compound	symmetry	theory	volume [Å³ per atom]	experiment
Ca2IrO4	I4/mmm	LAK	13	Ca2IrO4 (P-62m): volume 11.70 Å³/atom (diffraction)
Hf4Pt3Au	Pm	r²SCAN+rVV10	19	-